Simulation summary

The (11-20) surface of CdZnO2 in R3m (6.9 Å film) was studied in HSE, where its computed minimum direct energy gap equals 2.203 eV. Within LDA, the (11-20) surface of BeZnSTe in R3m (7.8 Å film) is found to have a computed minimum direct energy gap of 1.957 eV. Within GGA-PBEsol, ordered Mg₀.₅Zn₀.₅Se in P6₃mc, no. 186 is found to have a computed minimum direct energy gap of 1.572 eV. Within HSE06@PBE, pyrite-type CdS₂ is found to have a computed minimum direct energy gap of 2.495 eV. The (100) surface of K2PdAs2 in Cmcm (6.6 Å film) was studied in HSE, where its computed minimum direct energy gap equals 1.335 eV. A sheet of 1T-PtSe2 in P-3m1 (2 layers) was studied in GGA-PBEsol, where its computed minimum direct energy gap equals 0.773 eV. Experiment gives bulk ZnS (2H, P63mc) a band gap of 3.91 eV (2 K, gap at Gamma). The (10-10) surface of wurtzite ZnS in P63mc (6.7 Å film) was studied in PBE0@PBE, where its computed minimum direct energy gap equals 4.207 eV. Within PBE0@PBE, a 2D sheet of BiSbSeTe₂ in C2/m, no. 12 (3 layers thick) is found to have a computed minimum direct energy gap of 0.924 eV. Within HSE06@PBE, the (010) surface of In2GaAl2P5 in Cm (4.0 Å film) is found to have a computed minimum direct energy gap of 2.859 eV. As measured, Si3N4 (Fd-3m) has a band gap of 5.05 eV. beta-silicon nitride was studied in HSEsol, where its computed minimum direct energy gap equals 5.908 eV. Within PBE0@PBE, PbCd₄S₅(010) surface in C2/m, no. 12 (slab thickness = 5.8 Å) (remark: doubtful) is found to have a computed minimum direct energy gap of 1.347 eV. A 2D sheet of LiBiCl₄ in C2/m, no. 12 (2 layers thick) was studied in PBE0@PBE, where its computed minimum direct energy gap equals 4.779 eV.